Simulation summary

We ran DFT-LDA on Cs3ClBr2 (P-6m2) and found that its C33 is 33.29 GPa, its C44 is 12.37 GPa, its Hill-averaged Poisson ratio is 0.356, its speed of sound (longitudinal, polycrystalline) is 2.532 km s⁻¹, its transverse elastic wave velocity in the polycrystal is 1.197 km s⁻¹ and its Debye temperature derived from elastic moduli is 116.2 K.
When Ca6BiPbN2 (Fm-3m) is calculated with PET-OMat-S (machine-learned potential), the lowest zone-centre optic mode frequency (negative when imaginary) is 67.71 cm⁻¹.
When C (Fd-3m) is calculated with optB88-vdW, the speed of sound (longitudinal, polycrystalline) is 17.81 km s⁻¹, the transverse elastic wave velocity in the polycrystal is 12.12 km s⁻¹ and the Debye temperature derived from elastic moduli is 2183 K. Experimentally, C (Fd-3m) has a longitudinal speed of sound of 18000 m/s (diamond, average value), a transverse speed of sound of 12300 m/s (diamond) and a Debye temperature of 1860 K (diamond).
We ran DFT (r2SCAN) on TiTa7Al2C6 (P3m1, no. 156) (-1% (0001) biaxial strain) and found that its relative change in the (0001) interplanar spacing is 0.719 %.
When an isolated sheet of Ta2Nb2TeSe7 is calculated with DFT-LDA, the average DOS within approximately ±0.2 eV of the Fermi level is 0.645 states/eV per atom.
We ran DFT (PBE) on Cu2SSe (P3m1) and found that its formation energy from the elements is -0.14 eV atom⁻¹.
When ordered Hf0.5Ti0.5O (R-3m, no. 166) (at 10 GPa) is calculated with DFT (PBEsol), the volume change is -3.912 %.
When ZnSnO3 (C2/m, no. 12) (ε = +3.6% along [010], all other strain components zero) is calculated with DFT (PBEsol), the strain energy per atom is 13.39 meV per atom and the uniaxial stress (+ tensile, − compressive) is 9.467 GPa.
When ordered Ge0.5Si0.5O2 (P321, no. 150) (-1.6% (0001) biaxial strain) is calculated with rigid-ion Morse (force field), the volume is 17.7 Å^3/atom.
When In2HfTaSi2 (P-3m1) is calculated with SevenNet-0 (machine-learned potential) (remark: without LO-TO splitting), the highest optical phonon frequency at Γ is 211 cm⁻¹.
We ran DFT (PBEsol) on elpasolite Cs2LiLaCl6 (+2.25% shear deformation between [001] and [110]) and found that its calculated Eg^dir is 4.681 eV.
We ran DFT (PBE) on AlSbO3 (Pm-3m, no. 221) and found that its volume is 10.6 Å^3/atom.
We ran PBE+D3(BJ) on an isolated sheet of InAl2GaSe6 and found that its hole effective mass (harmonic mean over directions) is 0.508 m_0.
When Ba2ZrTiO6 (Amm2, no. 38) (+1% axial strain in the [100] direction) is calculated with DFT (PBE), the volume is 14.5 Å^3/atom.
When ordered Ga0.8Al0.2P (Cm, no. 8) is calculated with DFT-LDA, the calculated Eg^dir is 1.672 eV.
When Ba2AlTaO6 (P4/mmm, no. 123) is calculated with DFT-LDA, the calculated energy band gap is 0.81 eV.
We ran vdW-DF-cx on LaYTa2O8 (P2, no. 3) (+4.5% shear deformation between [010] and [100]) and found that its hole effective mass (harmonic mean over directions) is 2.422 m_0.
We ran DFT (PBE) on L10 PtZn (P4/mmm, no. 123) (-0.5% (001) biaxial strain) and found that its average DOS within approximately ±0.2 eV of the Fermi level is 0.228 states/eV per atom, its average vF is 11.01 10⁵ m/s, its strain energy per atom is 0.425 meV per atom and its average in-plane stress (tensile positive) is -0.726 GPa.
When Zr2N2ClBr (Pmm2, no. 25) (under biaxial strain of +1.6% in the (001) plane, other dimensions fixed) is calculated with PBE+D3(BJ), the lowest zone-centre optic mode frequency (negative when imaginary) is 56.44 cm⁻¹ and the mean high-frequency relative permittivity is 5.616.
When Ta3Co8Al (R3m, no. 160) (at 5 GPa) is calculated with PW91 (remark: doubtful: the result may have an error that comes from the set-up or the analysis), the net magnetization is 0.09 μB per atom.
We ran DFT (PBEsol) on VPO5 (C2/m) (+4.5% shear strain between [010] and [100]) (remark: doubtful) and found that its electron effective mass m* is 3.59 m_0.
We ran HSEsol on ordered Sn0.5Si0.5O2 (P2, no. 3) and found that its calculated energy band gap is 4.34 eV.
We ran revPBE on LaCuMo2O6 (P4/mmm, no. 123) and found that its calculated energy band gap is 0.00 eV.
When CsKHfF6 (P3m1) is calculated with GLLB-SC, the calculated Eg^dir is 12.12 eV.
When ScBiFe2O6 (R3, no. 146) is calculated with hybrid DFT (HSE06) (remark: not the ground state), the net magnetization is 1.00 μB per atom.
When an isolated sheet of SnSSe is calculated with hybrid DFT (HSE06), the calculated Eg^dir is 2.206 eV.
When Zr2Nb4C3N3 (P3m1, no. 156) is calculated with vdW-DF, the volume is 11.9 Å^3/atom.
We ran MACE-MPA-0 (machine-learned potential) on Hg3S2Se (P3m1, no. 156) and found that its C44 is 11.49 GPa, its Hill-averaged Poisson ratio is 0.361, its speed of sound (longitudinal, polycrystalline) is 2.944 km s⁻¹, its transverse elastic wave velocity in the polycrystal is 1.374 km s⁻¹ and its Debye temperature derived from elastic moduli is 150.9 K.
When an isolated sheet of ordered InSe0.5S0.5 is calculated with DFT (PBE), the cell parameter a is 3.988 Å, the lattice constant b is 20.70 Å, the mean distance to the closest neighbouring atom is 2.590 Å and the out-of-plane distance between the outermost atoms is 5.500 Å.
We ran DFT (PBEsol) on Sn3HfO8 (Pmmm) and found that its mass per unit volume is 7.477 g/cm^3, its mean distance to the closest neighbouring atom is 2.072 Å, its cell parameter a is 3.205 Å, its lattice constant b is 6.763 Å, its unit-cell parameter c is 6.791 Å and its mean distance d_avg of the 6 nearest atoms from the Hf site is 2.071 Å.
We ran PBE0 on WMoS2Se2 (Pm, no. 6) (+3% axial strain in the [100] direction) and found that its calculated Eg^dir is 2.718 eV. In the lab, WMoS2Se2 (alloy, P63/mmc) shows an optical gap of 1.74 eV (nanostructure, UV-Vis absorbance).
When Na2AgBi3S6 (C2/m, no. 12) is calculated with DFT (r2SCAN), the calculated energy band gap is 1.20 eV.